r2SCAN predicts that RbBa2TlI6 in R3, rhombohedral has a calculated E_g^dir of 4.394 eV.
HISS+SOC gives In2Al2AsP3 in R3m, rhombohedral a calculated E_g^dir of 2.034 eV.
LAK gives ordered In0.5Al0.5Sb in P-4m2, tetragonal (-1.6% biaxial strain in the (001) plane) a calculated E_g^dir of 0.803 eV.
AM05 predicts that scheelite zirconium orthogermanate has a calculated E_g^dir of 4.041 eV.
DD-r2SCANH predicts that ordered Sc0.5Al0.5N in P4/mmm, tetragonal (-2.4% biaxial strain in the (001) plane) has a calculated E_g^dir of 1.548 eV.
r2SCAN gives NaAlS2 in C2, monoclinic (on the lattice of NaAlSe2) a calculated E_g^dir of 3.740 eV.
r2SCAN predicts that cubic perovskite CsHgF3 has a calculated E_g^dir of 3.334 eV.
LDA gives Ba2ZnO3 in Pnma, orthorhombic a calculated E_g^dir of 2.485 eV.
r2SCAN predicts that ordered CdSe0.6Te0.4 in Imm2, orthorhombic has a calculated E_g^dir of 0.763 eV. Experimentally, CdSe0.6Te0.4 (hexagonal, P63mc) has a band gap of 1.55 eV (film, optical absorption).
HSE12 predicts that LiCu3O2 in P2 has a calculated E_g^dir of 3.019 eV.
HISS predicts that SiO2 in I-42d has a calculated E_g^dir of 8.551 eV. In the lab, SiO2 (P42/mnm) shows an optical gap of 8.75 eV (single crystal, 290 K, optical absorption threshold).
GW (G0W0@r2SCAN) gives TiS2 in C2/m (on the lattice of ZrS2) a calculated E_g^dir of 1.211 eV.
optB86b-vdW gives Cd4HgS4Se in R3m, rhombohedral (remark: doubtful: the gap is so narrow that the bands may be crossed or inverted) a calculated E_g^dir of 0.076 eV.
r2SCANh predicts that CsZnBiF6 in P312, trigonal (-1% biaxial strain in the (10-10) plane) has a calculated E_g^dir of 6.030 eV.
HSE06 gives Hg4Cd3Se2Te5 in R3m, rhombohedral (on the lattice of Hg4Zn3Se2Te5) a calculated E_g^dir of 0.211 eV.
HSE06 gives Bi2Te5 in Fdd2, orthorhombic a calculated E_g^dir of 0.979 eV.